| formula | space group | system | functional | remark | result | experiment |
|---|---|---|---|---|---|---|
| rhombohedral Bi2SbTe | #166 | - | HISS | - | electronic density of states near the Fermi level (within about 0.2 eV) 0.568 states/eV per atom; average Fermi velocity 11.12 10⁵ m/s | - |
| TaCuAl6 | P4/mmm | neutral Al vacancy (next to 8 Al and 4 Ta), 32-atom cell, from the pure elements | MACE-MPA-0 (machine-learned potential) | - | defect formation energy 1.10 eV | - |
| gamma-MnO2 | C2/m | (001) surface, 15.0 Å film | DFT-r2SCAN | not the ground state | surface energy γ 0.98 J m⁻² | - |
| monoclinic InBiS2 | #12 | (010) surface, 3.7 Å film | HISS | - | theoretical minimum direct band gap 1.245 eV | - |
| monoclinic Ta5TiC5Si | #8 | oxygen on the carbon site (site 4 of 5), 10% O | DFT-r2SCAN | - | unit-cell edge length a 10.37 angstrom; length of lattice vector b 3.099 angstrom; c-axis lattice parameter 10.02 angstrom; mean distance between the dopant and its 5 nearest neighbours 2.229 angstrom; lattice volume change on a per-atom basis -1.765 % | - |
| rhombohedral Ag2Cu5 | #166 | (11-20) surface, 5.3 Å film | r2SCAN+D3(BJ)-ATM | - | theoretical bandgap energy 0.00 eV | - |
| orthorhombic Na4LiI5 | #71 | (100) surface, 6.7 Å film | r2SCAN+D4 | - | theoretical bandgap energy 3.70 eV | - |
| tetragonal In9GaSn2 | #123 | neutral gallium self-interstitial, 24-atom cell, from the pure elements | SCAN+rVV10 | doubtful: it includes the strain energy of another functional's geometry | defect formation energy 0.07 eV | - |
| YTaGe | P4/nmm | - | DFT-HSE06 | - | electronic density of states near the Fermi level (within about 0.4 eV) 0.618 states/eV per atom | - |
| rhombohedral LiInPb2O6 | #146 | tin on the indium site, 1 in 4 | SCAN+rVV10 | doubtful: it includes the strain energy of another functional's geometry | substitution energy E_sub -0.63 eV | - |
| Co2Pt7 | Fmmm | - | DFT-PBEsol | - | longitudinal sound speed in the polycrystalline material 4.645 km s⁻¹; shear sound speed (polycrystalline) 2.375 km s⁻¹; Debye temperature from elastic constants 327.3 K | - |
| tetragonal ScNbCo2 | #123 | (110) surface, 8.6 Å film | DFT (LDA) | - | work function φ 3.64 eV | - |
| orthorhombic strontium stannate | #74 | rhenium on the strontium site, 1 in 8 | r2SCAN+rVV10 | doubtful: it includes the strain energy of another functional's geometry | substitution energy E_sub 9.60 eV | - |
| Ti2Nb2CN3 | C2/m | O substituting for N (next to 3 Nb and 3 Ti), 8.33% O | DFT-HSE06 | - | electronic density of states near the Fermi level (within about 0.4 eV) 0.241 states/eV per atom | - |
| monoclinic Ni4Co2AuIn3 | #6 | - | MACE-MPA-0 (machine-learned potential) | - | volume 16.0 Å^3/atom | - |
| Ga4NP2Sb | P3m1 | - | DFT-PBEsol | - | lowest zone-center optical phonon frequency (negative if imaginary) 42.02 cm-1 | - |
| monoclinic YSc3In2N6 | #10 | neutral scandium vacancy defect (site 1 of 2), 24-atom cell, from the pure elements | DFT-r2SCAN | - | defect formation energy 10.25 eV | - |
| monoclinic Sn2BiSbSe2S3 | #8 | - | DFT-r2SCAN | - | calculated density 5.451 g/cm^3; mean nearest-neighbour (NN) spacing 2.643 angstrom; unit-cell edge length a 13.11 angstrom; length of lattice vector b 5.810 angstrom; c-axis lattice parameter 9.244 angstrom; β (conventional cell) 134.6 deg | - |
| tetragonal Ca3La4 | #139 | (101) surface, 3.7 Å film | DFT-PBEsol | doubtful: the cells may differ in a second way, such as a distortion that only some of them made, so their differences needn't come from the stated change | work function φ 2.97 eV | - |
| tetragonal YTiNbIr2 | #119 | (100) surface, 8.6 Å film | DFT (LDA) | - | work function φ 4.25 eV | - |
| tetragonal Tl2HgGeTe4 | #121 | (100) surface, 8.3 Å film | DFT-r2SCAN | - | E_vac − E_CBM 4.05 eV | - |
| rhombohedral Al4Ti3C6 | #166 | oxygen on the carbon site (next to 3 Al and 3 Ti), 16.7% O | PBEsol+DMFT | - | largest local d moment surviving at long times in the paramagnet 0.138 μB; largest equal-time local magnetic moment of any d shell 1.563 μB | - |
| tetragonal TaWMoSi6 | #107 | - | PET-MAD-S 1.6 (machine-learned potential) | - | lowest zone-center optical phonon frequency (negative if imaginary) 112.4 cm-1 | - |
| alpha-quartz silica | - | (0001) surface, 7.3 Å film | DFT (LDA) | - | theoretical minimum direct band gap 3.884 eV | bulk SiO2 (P42/mnm): optical gap = 8.75 eV (single crystal, 290 K, optical absorption threshold) |